DFT results

Mn₃AlB (manganese aluminum boride) in #221, at 10 GPa
functional: LDA
mean density of states in a window of roughly ±0.2 eV centred on E_F: 1.088 states/eV per atom
spin polarization near the Fermi level: -21.79 %
maximum local spin moment: 1.408 μB

MnHfSi (manganese hafnium silicide) in #194
functional: r2SCAN+rVV10
remark: doubtful
mean density of states in a window of roughly ±0.2 eV centred on E_F: 0.914 states/eV per atom

MnTe in Fm-3m
functional: PBEsol
remark: not the ground state
mean density of states in a window of roughly ±0.2 eV centred on E_F: 0.743 states/eV per atom
mean carrier speed at the Fermi energy: 5.332 10⁵ m/s
spin polarization near the Fermi level: -37.48 %
maximum local spin moment: 3.789 μB
measured: MnTe (hexagonal NiAs type, P63/mmc): ordered moment = 4.8 μB (for Mn, neutron diffraction)

TiMo2 in Fmmm, -2% uniaxial strain along [010]
functional: PBEsol
mean density of states in a window of roughly ±0.2 eV centred on E_F: 1.064 states/eV per atom
mean carrier speed at the Fermi energy: 4.537 10⁵ m/s

intermetallic Ti₃MoCo₂ in #42, +2% uniaxial strain along [100]
functional: PBE
mean density of states in a window of roughly ±0.2 eV centred on E_F: 1.282 states/eV per atom
E_strain: 3.218 meV atom⁻¹
uniaxial stress (tension positive): 3.945 GPa

intermetallic LaAu in #63, +4.5% shear strain between [100] and [001]
functional: PBEsol
mean density of states in a window of roughly ±0.2 eV centred on E_F: 0.731 states/eV per atom
mean carrier speed at the Fermi energy: 4.354 10⁵ m/s
E_strain: 4.782 meV atom⁻¹
σ_shear: 1.333 GPa

Ta₂VC₃ (tantalum vanadium carbide) in #71, -1.2% biaxial strain in the (001) plane
functional: r2SCAN+rVV10
mean density of states in a window of roughly ±0.2 eV centred on E_F: 0.409 states/eV per atom

AsTe in #225, +1% biaxial strain in the (111) plane
functional: PBE
remark: doubtful
mean density of states in a window of roughly ±0.2 eV centred on E_F: 0.577 states/eV per atom
mean carrier speed at the Fermi energy: 14.16 10⁵ m/s

NbWS₄ (niobium tungsten sulfide) in #187, +1.5% biaxial strain in the (0001) plane, other dimensions held
functional: PBE+D3(BJ)
mean density of states in a window of roughly ±0.2 eV centred on E_F: 0.441 states/eV per atom
E_strain: 6.295 meV atom⁻¹
average in-plane stress (tensile positive): 3.908 GPa

intermetallic Ti₃WIrCu₅ in #38, at 8 GPa
functional: LAK
mean density of states in a window of roughly ±0.2 eV centred on E_F: 0.581 states/eV per atom

Li₂NbOsO₆ (lithium niobium osmium oxide) in #146, +1.2% biaxial strain in the (0001) plane
functional: LDA
mean density of states in a window of roughly ±0.2 eV centred on E_F: 0.568 states/eV per atom
E_strain: 1.541 meV atom⁻¹
average in-plane stress (tensile positive): 2.342 GPa

NbOTe in #31, at 10 GPa
functional: PBEsol
mean density of states in a window of roughly ±0.2 eV centred on E_F: 0.571 states/eV per atom